tetragonal ordered Ge$_{0.75}$Si$_{0.25}$ (P-4m2), under uniaxial strain of +3% in the [001] direction; DFT-HSE06; computed smallest direct gap: 1.328 eV
rhombohedral MgSrS$_2$O$_8$ (R-3); GW (G0W0 from HSE06); computed energy band gap: 9.8 eV
rhombohedral Zn$_4$Co$_2$Mn (R-3m); GAM; DOS near E$_F$ (about ±0.2 eV): 0.799 states/eV per atom; spin polarisation in the vicinity of the Fermi level: -53.56 %; largest local magnetic moment (spin contribution): 3.599 Bohr magnetons
trigonal NiPtSi (P3m1), under uniaxial strain of +2.4% in the [1-100] direction; HSEsol; computed energy band gap: 0.0 eV [experiment: unstrained NiPtSi (P-62m): band gap 0 eV (metallic, no gap)]
rhombohedral Ga$_2$In$_3$B$_2$N$_7$ (R3m); DFT-PBEsol; volume per atom: 11 A^3/atom
AgIn2BiI6 (R3); HISS; average electron effective mass: 0.40 m₀
aluminium antimonide, under uniaxial strain of -1% in the [110] direction; DFT-r2SCAN; volume per atom: 29 A^3/atom [experiment: unstrained AlSb (F-43m): volume 28.86 Å³/atom (diffraction)]
tetragonal AlZrC$_2$ (P4/mmm); DFT-PBEsol; enthalpy of formation: 0.0 eV per atom